Computed values

formula; space group; case; method; remark; theoretical band gap [eV]; experiment
LiF; Fm-3m; at 20 GPa; HSE06@PBE; -; 13.54; LiF (Fm-3m) at ambient pressure: band gap 14.2 eV (bulk)
Zr2RuPtNi2Si4; C222, #21; -; r2SCAN meta-GGA; -; 0.00; -
alpha-silicon nitride; P31c, #159; +2% biaxial strain in the (0001) plane, other dimensions held; GFN1-xTB (tight binding); -; 4.50; unstrained Si3N4 (P31c): optical gap 5.6 eV (powder, diffuse reflectance edge)
Sr2ZrRuO6; I4/m, #87; +1.5% uniaxial strain along [100]; DFT-LDA; -; 0.00; -
BST50; P4/mmm, #123; -; PW91; -; 1.78; Ba0.5Sr0.5TiO3 (alloy, Pm-3m): optical gap 3.96 eV (film)
chromium antimonide; P63/mmc, #194; started as wurtzite; PW91; -; 0.00; -
SrCaTi2O6; Cmcm, #63; +1% biaxial strain in the (001) plane; LAK; -; 2.61; -
zinc silicon nitride; P-6m2, #187; -; PBE+D3; -; 0.00; -
magnesium sulfide; P63mc, #186; +1.5% biaxial strain in the (0001) plane; HSE06@PBE; -; 4.28; -
aluminum tantalate; Cmmm, #65; +5.4% shear strain between [100] and [001]; HSE06@PBE; -; 3.73; -
Zr3TiSe4Te4; -; atomically thin sheet; r2SCAN meta-GGA; -; 0.00; -
GeAs2Te4; I-4m2; at 2 GPa; DFT (PBE); -; 0.00; -
Cs2SnGeI6; P4/m; -3% uniaxial strain along [100]; PBE+D3(BJ); -; 0.18; Cs2SnGeI6 (alloy, R3m): band gap 1.5 eV (film, optical absorption)
cubic silver oxide; -; -; TPSS; -; 0.00; band gap 1.2 eV
WSTe; P-3m1, #164; -; GW (G₀W₀@PBE); -; 0.73; -
Ta2TiVC4; C2/m; -; r2SCAN meta-GGA; -; 0.00; -
Ba2ZrTiO6; Fm-3m, #225; -; GW (G₀W₀@PBE); -; 3.80; Ba2ZrTiO6 (alloy, Pm-3m): band gap 3.3 eV (diffuse reflectance)
lithium arsenide; Fm-3m, #225; -; GW (G₀W₀@PBE); -; 1.88; -
Ge2SiN4; Pm, #6; -; HSE06 hybrid DFT; -; 4.73; -
AuAlAsI; R3m, #160; +1.6% biaxial strain in the (0001) plane, other dimensions held; DFT (PBE); -; 0.82; -
Sc2GaAlN4; P3m1; -; LAK; -; 3.55; -
ordered MoS0.5Se1.5; P3m1, #156; -1% biaxial strain in the (0001) plane; HSE06@PBE; -; 1.29; -
ZnMgGa2Ge2; P3m1, #156; on the lattice of LiMgGa2Ge2; DFT (PBE); -; 0.00; -
Na2CaNI; P4/mmm; -1.5% uniaxial strain along [100]; PBE+D2; doubtful: so small a gap may close between the k-points; 0.03; -